Simulation summary

crystal & space group & theory & remark & result & lab value \\
\hline
hexagonal close-packed zinc & - & r²SCANh & - & a-axis lattice constant 2.603 angstrom; c 4.983 angstrom & a = 2.664, c = 4.949 Å (hcp (Mg type), 298 K) \\
A15 Nb3Pb & Pm-3n & HSE06+D3 & - & a-axis lattice constant 5.240 angstrom & a = 5.27 Å (diffraction) \\
tetragonal ZnBr2 (zinc bromide) & I4_1/acd, no. 142 & revPBE+D3 & - & a-axis lattice constant 11.099 angstrom; c 21.960 angstrom & a = 11.389, c = 21.773 Å (diffraction) \\
1T-nickel ditelluride & - & revPBE+D3 & D3 may have made this false & a-axis lattice constant 3.823 angstrom; c 5.019 angstrom & a = 3.855, c = 5.267 Å (295 K, powder X-ray diffraction) \\
hexagonal Na2O2 (sodium peroxide) & P-62m, no. 189 & DFT-PBEsol & - & a-axis lattice constant 6.195 angstrom; c 4.433 angstrom & a = 6.208, c = 4.46 Å (diffraction) \\
hexagonal Ba3ZnSb2O9 & P6_3/mmc, no. 194 & revPBE+D3 & - & a-axis lattice constant 5.881 angstrom; c 14.583 angstrom & a = 5.857 Å (6-layer polytype, 295 K, powder X-ray diffraction) \\
rhombohedral LuCo3 & R-3m, no. 166 & PBE+D3 & - & a-axis lattice constant 4.872 angstrom; c 23.833 angstrom & a = 4.955, c = 24.101 Å (PuNi3 type, X-ray diffraction) \\
Fe2VSn & Fm-3m & DFT-PBE & - & a-axis lattice constant 6.017 angstrom & a = 5.959 Å (diffraction) \\
cubic Eu3S4 (europium(II,III) sulfide) & I-43d, no. 220 & r²SCAN+D4 & - & a-axis lattice constant 8.544 angstrom & a = 8.537 Å (Th3P4 type) \\
hexagonal Ti5Ge3 & P6_3/mcm, no. 193 & RPBE & - & a-axis lattice constant 7.641 angstrom; c 5.262 angstrom & a = 7.556, c = 5.223 Å (polycrystal, powder XRD) \\
orthorhombic CsTmZnTe3 & Cmcm, no. 63 & HSE06+D3 & - & a-axis lattice constant 4.287 angstrom; lattice constant b 16.343 angstrom; c 11.349 angstrom & a = 4.347, b = 16.712, c = 11.516 Å (153 K, diffraction, on the paper's own axes) \\
β-triniobium octabromide & - & r²SCAN+D3 & - & a-axis lattice constant 7.089 angstrom; c 39.169 angstrom & a = 7.08, c = 38.975 Å (diffraction) \\